{"compound": "Al4PAs3", "space_group": "Pm", "method": "GFN1-xTB (tight binding)", "volume [Å³/atom]": 21.5}
{"compound": "Co2PdFe", "space_group": "P21/m", "method": "MACE-MPA-0 (machine-learned potential)", "shear modulus (Hill average) [GPa]": 45.25, "Young's modulus (Hill average) [GPa]": 124.1, "Poisson's ratio (Hill average)": 0.371, "longitudinal speed of sound in a polycrystal [km/s]": 4.877, "transverse speed of sound in a polycrystal [km/s]": 2.208, "elastic Debye temperature [K]": 319.1}
{"compound": "TiZr₂HfO₈", "space_group": "C222", "system": "ε_biax = +1% in the (001) plane", "method": "HSE06", "computed smallest direct gap [eV]": 4.595}
{"compound": "NiCo₄Si₁₀", "space_group": "I4/m", "system": "ε_biax = -0.75% in the (001) plane", "method": "PET-OMat-S (machine-learned potential)", "energy relative to the unstrained cell [meV/atom]": 0.979, "mean in-plane stress, positive in tension [GPa]": -1.611}
{"compound": "SnZrSe₄", "system": "free-standing 2D crystal, uniaxially strained in-plane by +2%, normal to a shortest lattice vector", "method": "r2SCAN", "computed band gap [eV]": 0.00}
{"compound": "ScInO₃", "space_group": "P6₃/mmc", "method": "PBE", "computed smallest direct gap [eV]": 2.282}
{"compound": "GaBBi₂", "space_group": "P3m1", "method": "PBEsol+D3(BJ)", "density of states within about 0.2 eV of the Fermi level [states/eV per atom]": 0.230, "mean Fermi velocity [10⁵ m/s]": 4.265}
{"compound": "Gd2O3", "space_group": "Ia-3", "method": "CHGNet 0.3.0 (machine-learned potential)", "volume [Å³/atom]": 16.0, "lab value": "volume 15.70 Å³/atom (diffraction)"}
{"compound": "beta-Si₃N₄", "system": "initial symmetry P63/m", "method": "HSE06", "computed band gap [eV]": 5.78, "lab value": "Si3N4 (amorphous): band gap 5.0 eV (298 K)"}
{"compound": "PbSiGe2", "space_group": "P-4m2", "method": "PET-MAD-S 1.6 (machine-learned potential)", "volume [Å³/atom]": 26.3}
{"compound": "Ni₉Pt₂Fe", "space_group": "P4/mmm", "system": "ε_biax = +2% in the (110) plane", "method": "PBE", "magnetic moment [μB/atom]": 0.77}
{"compound": "infinite-layer FeSrO₂", "system": "FM state", "method": "PBE+U", "volume [Å³/atom]": 14.4, "lab value": "FeSrO2 (P4/mmm): volume 13.84 Å³/atom (diffraction)"}
{"compound": "PtYSb", "space_group": "F4̄3m", "system": "ε_biax = -1% in the (001) plane", "method": "PET-OMat-S (machine-learned potential)", "lowest optical phonon at the zone centre (negative if imaginary) [cm⁻¹]": 124.9}
{"compound": "NbTi₇N₈", "space_group": "C2/m", "method": "SevenNet-l3i5 (machine-learned potential)", "volume [Å³/atom]": 9.8}
{"compound": "TlLuPI", "space_group": "R3m", "method": "PET-OMat-S+D3(BJ) (machine-learned potential)", "elastic constant C44 [GPa]": 17.40, "Poisson's ratio (Hill average)": 0.200}
{"compound": "natrite (Na₂CO₃)", "system": "ε_biax = +1.5% in the (001) plane", "method": "mBJ", "remark": "doubtful", "electron effective mass [m_e]": 3.71}